{"compound": "Na₂HgSnS₄", "space_group": "No. 2", "method": "DFT-r2SCAN", "net magnetic moment μ [μB per atom]": 0.00}
{"compound": "LiMnS₂", "space_group": "No. 58", "method": "r2SCAN+rVV10", "net magnetic moment μ [μB per atom]": 0.00}
{"compound": "LaRu₂As₂", "space_group": "No. 139", "method": "BEEF-vdW", "volume [Å3/atom]": 19.4}
{"compound": "Li₃Ba₂Mn₃As₅", "space_group": "No. 119", "method": "DFT-r2SCAN", "largest atomic magnetic moment [Bohr magnetons]": 4.13, "magnetisation μ0M [T]": 0.53, "Fermi-level spin polarization magnitude [%]": 100, "ferromagnetic stabilization energy relative to the lowest competing magnetic order [meV per magnetic atom]": 4.7}
{"compound": "Mn₃Fe₂B₂", "space_group": "No. 15", "method": "DFT-r2SCAN", "volume [Å3/atom]": 10.5}
{"compound": "CuMn₂Se₃", "space_group": "No. 36", "method": "r2SCAN+rVV10", "volume [Å3/atom]": 22.9}
{"compound": "WReB₄", "space_group": "No. 187", "method": "DFT-PBE", "mass density [g/cm3]": 12.20, "formation energy ΔEcp relative to the most competing phases [meV atom⁻¹]": 0, "cohesive energy Ec [eV/atom]": 7.26, "DOS at EF [per eV per atom]": 0.27}
{"compound": "TmHg", "space_group": "No. 221", "method": "DFT-PBE", "volume [Å3/atom]": 24.8, "experiment": "volume 23.96 Å³/atom (diffraction)"}
{"compound": "MnNi₂N", "space_group": "No. 129", "method": "the learned potential PET-OMATPES, at its own relaxed structure and not DFT's", "equilibrium volume predicted by a machine-learned interatomic potential [Å3/atom]": 10.11, "ML-potential energy of formation for structures optimised with the same potential [eV/atom]": -0.220, "machine-learned force field energy above the hull of competing phases at MLFF-optimised geometries [meV atom⁻¹]": 77}
{"compound": "ScNi₃B", "space_group": "No. 221", "method": "DFT-r2SCAN", "bulk modulus B [GPa]": 179}
{"compound": "K₃CoFeO₅", "space_group": "No. 1", "method": "r2SCAN+U", "net magnetic moment μ [μB per atom]": 0.00}
{"compound": "Ru₃O₅F", "space_group": "No. 31", "method": "DFT-PBE", "mass density [g/cm3]": 6.79, "formation energy ΔEcp relative to the most competing phases [meV atom⁻¹]": 7, "cohesive energy Ec [eV/atom]": 5.19, "DOS at EF [per eV per atom]": 0.52}